According to r2SCAN+rVV10, PdIn$_{6}$Sn$_{2}$(100) (C2, monoclinic) has a surface energy of 0.61 J/m². According to r²SCAN, EuBr$_{2}$ (Pnnm, orthorhombic) has an enthalpy of formation of -2.29 eV/atom. As measured, EuBr2 (tetragonal, P4/n) has a formation enthalpy of -719.6 kJ/mol, or -2.486 eV/atom (298.15 K). According to HSEsol, BaYAgSe$_{3}$ (Cmcm, orthorhombic) has a static dielectric constant of 15.0. At the HSE level, La$_{3}$ScO$_{6}$ (R-3, rhombohedral) shows a theoretical E$_{g}$^dir of 5.63 eV, a theoretical energy gap including spin-orbit interaction of 5.62 eV, a mass per unit volume of 5.64 g/cm3 and an energy relative to the most stable decomposition products of 32 meV/atom. According to G0W0 from r2SCAN, Sr$_{4}$CaGe$_{3}$ (I4/mcm, tetragonal) has a hot-electron lifetime at 2 eV (G0W0) of 10.9 fs, a hot-electron inelastic mean free path at 2 eV calculated with G0W0 of 2.2 nm, a hot-electron inelastic mean free path at 5 eV calculated with G0W0 of 0.4 nm, a G0W0 hole lifetime at 2 eV of 2.9 fs and an inelastic mean free path (IMFP) of 2 eV holes from G₀W₀ of 0.8 nm. At the r2SCAN+rVV10 level, RbIn$_{3}$S$_{5}$ (P2/m, monoclinic) shows a bulk modulus B$_{0}$ of 43 GPa. According to AMSET without the carriers' screening of phonons (r2SCAN's bands fitted to HSE06's, with spin-orbit coupling), ordered Mg$_{0.25}$Zn$_{0.75}$Se (I-42m, tetragonal) has an AMSET hole drift mobility at T = 900 K of 7 cm2/V·s, a (S²σ)_max for hole doping (AMSET, T = 900 K) of 13.6 μW/(cm K²), an AMSET-predicted Seebeck coefficient α at n$_{h}$ = 10¹⁹ cm⁻³ and T = 900 K of 486 μV/K, a peak p-type ZT at 900 K with an assumed lattice thermal conductivity of 0.70, a second-best-axis μ$_{p}$ at 900 K computed with AMSET of 7 cm2/V·s and an intrinsic hole–polar-phonon scattering rate at 900 K of 262.5 per ps. At the r2SCAN+rVV10 level, Cu$_{2}$AlBSe$_{4}$ (I-4, tetragonal) shows a mean atomic volume of 19.0 Å^3/atom. According to r²SCAN, BaAuSn$_{3}$(100) (I4mm, tetragonal) has a workfunction of 3.66 eV. According to r²SCAN, CrFeCo4Al2 (R-3m) has a maximum local magnetic moment of 2.91 μB, a magnetization of 1.03 T, a spin polarization ratio at the Fermi energy (absolute value) of 70 % and an energy of the lowest non-ferromagnetic order relative to the ferromagnetic state of 76 meV per magnetic atom. At the r2SCAN+U level, NiC$_{2}$O$_{4}$ (P2$_{1}$/c, monoclinic) shows a shear modulus μ of 48 GPa and an elastic modulus (E) of 116 GPa. At the r2SCAN+rVV10 level, MgBeSe$_{2}$(102) (I-42d, tetragonal) shows a surface energy of 0.62 J/m². At the r2SCAN+U level, KCu$_{2}$H$_{3}$P$_{2}$O$_{8}$F$_{2}$ (C2/m, monoclinic) shows a mass per unit volume of 3.32 g/cm3 and an energy relative to the most stable decomposition products of 2 meV/atom. At the r2SCAN+D4 level, CdSb$_{2}$ (P-3m1, trigonal) shows a mean atomic volume of 27.8 Å^3/atom. According to strained cells' levels (r2SCAN, without spin-orbit coupling), Cu2GaAlSeS3 (P1) has a deformation potential constant for holes of 1.1 eV. According to r²SCAN, the (11-21) face of Gd$_{3}$WO$_{6}$(BO$_{3}$) (P6$_{3}$, hexagonal) has a surface energy of 1.07 J/m². At the r2SCAN, from the elastic constants level, CaMg2P2 (P-3m1) shows a compressional wave speed in the polycrystal of 7.27 km/s, a transverse elastic wave velocity v$_{t}$ of the polycrystalline material of 4.45 km/s and a Debye temperature (T$_{D}$) derived from the elastic tensor of 525 K. At the r²SCAN level, Zr$_{3}$NbC$_{4}$ (R-3m, rhombohedral) shows an intermediate-to-maximum principal plasma frequency ratio of 1, a fraction of incident solar radiation absorbed by a flat surface of 53 %, a visible light transmission (VLT) at 10 nm film thickness of 32 %, a plasmonic FOM (−Re ε/Im ε) at 633 nm of 0.00, a 633 nm reflectivity of 41 % and an absolute reflectance anisotropy between polarizations at 633 nm of 2 points. According to G0W0 from r2SCAN, KCu$_{6}$P$_{2}$ (P4/mmm, tetragonal) has a hot-electron lifetime at 2 eV (G0W0) of 6.7 fs, a hot-electron inelastic mean free path at 2 eV calculated with G0W0 of 5.3 nm, a hot-electron inelastic mean free path at 5 eV calculated with G0W0 of 1.8 nm, a G0W0 hole lifetime at 2 eV of 7.8 fs and an inelastic mean free path (IMFP) of 2 eV holes from G₀W₀ of 0.7 nm. According to DD-RSH-CAM with spin-orbit coupling, NaCuZrS3 (Cmcm) has a theoretical VBM–CBM gap of 1.74 eV. In experiments on NaCuZrS3 (Cmcm), the band gap is 1.4 eV (powder, diffuse reflectance). According to r²SCAN, FeRh$_{2}$Se$_{4}$ (C2/m, monoclinic) has a cutoff MFP giving half of the total lattice thermal conductivity at 300 K by the BTE with the r2SCAN meta-GGA of 12.9 nm and a Γ$_{4ph}$/Γ$_{total}$ of heat-carrying phonons at 300 K (r2SCAN, BTE) of 9.7 %. According to r²SCAN, MgZr$_{2}$O$_{5}$ (Cmcm, orthorhombic) has a r2SCAN-BTE κ$_{l}$ ∥ a at 300 K of 10.37 W/m·K, a lattice thermal conductivity along the b axis at 300 K (BTE, r2SCAN) of 8.06 W/m·K, a lattice thermal conductivity κ$_{L}$ in the c direction at 300 K from the phonon BTE with the r2SCAN functional of 10.08 W/m·K, a cutoff MFP giving half of the total lattice thermal conductivity at 300 K by the BTE with the r2SCAN meta-GGA of 76.6 nm, a κ$_{L}$ (avg., isotopically pure, 300 K, r2SCAN-BTE) of 9.57 W/m·K and a Γ$_{4ph}$/Γ$_{total}$ of heat-carrying phonons at 300 K (r2SCAN, BTE) of 8.1 %. At the r²SCAN level, ZrRu$_{2}$Au (P4/mmm, tetragonal) shows a bulk modulus B$_{0}$ of 223 GPa. According to HSE, beta-MgMoO$_{4}$ has a theoretical E$_{g}$^dir of 5.43 eV, a theoretical energy gap including spin-orbit interaction of 5.39 eV, a mass per unit volume of 3.79 g/cm3 and an energy relative to the most stable decomposition products of -27 meV/atom. Measurements on it find an optical gap of 4.97 eV (the energy at which the edge's Urbach tails converge, from 100 to 500 K, by optical absorption, on a single crystal).